DFT results

Sn₃Ru₄Sc (No. 139) was studied in GGA-PBEsol, where its lowest zone-centre optic mode frequency (negative when imaginary) equals 131.8 cm^-1.
Within vdW-DF2, a ZnAg₂La₃(110) slab (No. 123) (d_slab = 5.3 Å) is found to have an electron work function of 3.21 eV.
Ba₂Sb₃AsP₂ (No. 1) was studied in HSE, where its volume equals 30.9 Å³/atom.
Within HSE, VCaB₄ (No. 191) is found to have a N(E) within ~0.4 eV of E_F of 0.271 states/eV per atom.
The (100) surface of K2PdS2 (Pbam) (10.2 Å film) was studied in GGA-PBEsol, where its surface energy equals 0.55 J m⁻².
A neutral Se-on-Pb antisite defect (site 2 of 5) in Pb₅Mg₃S₇Se (No. 8) (48 atoms per supercell, pure elements as reference) was studied in HSE (remark: doubtful: it includes the strain energy of another functional's geometry), where its formation energy E_f equals 2.14 eV.
A neutral Sc-on-Co antisite defect in Au₂CoSc₃ (No. 123) (periodic cell with 24 atoms) was studied in BEEF-vdW, where its N(E) within ~0.4 eV of E_F equals 0.880 states/eV per atom, its net spin magnetization integrated over the cell equals 0.003 μB and its maximum spin magnetic moment on a single atom equals 0.002 μB.
Within HSE, SnZnCu₂Se₄ (No. 121) (remark: doubtful) is found to have a theoretical largest gap near E_F of 0.640 eV. Measurements on SnZnCu2Se4 (tetragonal (kesterite or stannite), I-4) find a band gap of 0.95 eV (300 K, spectroscopic ellipsometry).
Within mBEEF, the (11-20) surface of KIrS2 (R-3m) (3.7 Å film) (remark: doubtful: it includes the strain energy of another functional's geometry) is found to have a surface energy of 0.61 J m⁻².
Within r²SCAN, a CuLi₄NCl₂(100) slab (No. 71) (d_slab = 9.0 Å) is found to have a theoretical energy band gap of 0.00 eV.
Ga₂Ti₆Se (No. 225) was studied in r²SCAN, where its ΔE_f equals -0.36 eV atom⁻¹.
Within LDA, an AlNi₃Ta₂(101̄0) slab (No. 194) (d_slab = 12.6 Å) is found to have an electron work function of 4.11 eV.
GaIn₇As₅Sb₃ (No. 6) was studied in HSE, where its theoretical energy separation between the highest filled and lowest empty states equals 0.000 eV.
Within LDA, a neutral Rh monovacancy in Rh₆Ca₂B (No. 225) (periodic cell with 36 atoms) is found to have a N(E) within ~0.4 eV of E_F of 0.873 states/eV per atom.
a CuTiZr(100) slab (No. 107) (d_slab = 9.2 Å) was studied in r2SCAN+SOC, where its electron work function equals 3.57 eV.
Within revTPSS, Au₂NbZr₅ (No. 115) is found to have a N(E) within ~0.4 eV of E_F of 0.923 states/eV per atom.